Calculated properties

With HSE06, we obtain for tetragonal Ga5CoHf (P4/mmm) a formation energy of -0.32 eV atom⁻¹.
With PBEsol, we obtain for MoTi4N5 (I4/mmm) (on the lattice of HfTi4N5) a B0 of 262 GPa.
Calculations on SrLi4Ge3 (P4/mmm) with SevenNet-0 (machine-learned potential) (remark: doubtful: it relaxed to a cell whose proportions differ from the given one's by over 8%; without LO-TO splitting) yield a maximum zone-center phonon frequency (no LO-TO splitting) of 382 1/cm.
With r2SCAN, we obtain for Co3Ni2Cu (C2/m) a V/N of 10.8 Å3/atom.
With GLLB-SC, we obtain for ScGe3O6H3 (R3m) (at 3 GPa) a calculated lowest direct bandgap of 3.689 eV.
Calculations on Ba5Ga5Sn (P-6m2) with HSEsol+SOC yield a density of states within about 0.4 eV of the Fermi energy of 0.304 states/eV per atom.
Calculations on tetragonal CuCo2CrN (P4/mmm) with r2SCAN (remark: doubtful) yield a V/N of 10.8 Å3/atom.
With r2SCAN, we obtain for IrRhZnAl (P42/mmc) a total energy with respect to the F-43m-ordered phase of 13.16 meV atom⁻¹.
With HSE06, we obtain for tetragonal AlInSrS4 (P4/nbm) (on the lattice of SrGaAlS4) an electron band mass of 0.31 m₀.
Calculations on Ni2SnCuIn2 (P3m1) with vdW-DF2 (remark: doubtful: it includes the strain energy of another functional's geometry) yield a formation energy of 0.21 eV atom⁻¹.
Calculations on AgSeO2F (P21/m) with r2SCAN yield a density of 5.120 g/cc, an average nearest-neighbor distance of 1.881 Å, an a-axis lattice constant of 4.280 Å, a cell parameter along the b axis of 5.404 Å, a c-axis lattice parameter of 6.686 Å and a cell angle beta (conventional cell) of 94.13 degrees.
With r2SCAN, we obtain for tetragonal Rh4Mo (I4/mmm) a V/N of 14.1 Å3/atom.
With MACE-MPA-0 (machine-learned potential), we obtain for AgInSeTe (R3m) (-2.4% biaxial strain in the (0001) plane) an E_strained − E_unstrained of 7.142 meV atom⁻¹ and an avg. in-plane stress (+ = tension) of -1.396 GPa.
Calculations on Be3Zn3S4Te2 (P3m1) (+1.5% biaxial strain in the (0001) plane, other dimensions held) with WC yield a calculated lowest direct bandgap of 1.234 eV.
Calculations on a 2D sheet of CdF2 with PBEsol yield a formation energy of -2.06 eV atom⁻¹.
Calculations on tetragonal Pd6FeMg (P4/mmm) with PET-OMat-S (machine-learned potential) yield a lowest zone-centre optic mode frequency (negative when imaginary) of 93.32 1/cm.
Calculations on ReF6 (R-3) (on the lattice of MnF6) with GAM yield a calculated electronic band gap of 0.00 eV.
Calculations on rhombohedral CrNa2O4 (R-3) (-1% biaxial strain in the (0001) plane) with PBEsol yield a V/N of 15.0 Å3/atom. Experimentally, unstrained CrNa2O4 (Cmcm) has a volume of 13.84 Å³/atom (diffraction).
With PET-OMAD-S (machine-learned potential), we obtain for Mg3In2Si3 (Immm) (remark: without LO-TO splitting) a maximum zone-center phonon frequency (no LO-TO splitting) of 298 1/cm.
With PBEsol, we obtain for Mn3Sn2Se2 (R-3m) a net spin moment of 0.75 μ_B/atom.
Calculations on Mg2ZrMnN4 (P2/m) with AM05 yield a maximum atom-resolved spin moment of 2.644 μB.
Calculations on orthorhombic BiCd2PO6 (Cmc2_1) with HSE06 yield a calculated lowest direct bandgap of 3.995 eV.
With HSE06, we obtain for LuBr3 (P63/m) a calculated lowest direct bandgap of 4.473 eV.
Calculations on α-CdUO4 with PBEsol+D3(BJ) yield an electron band mass of 3.61 m₀.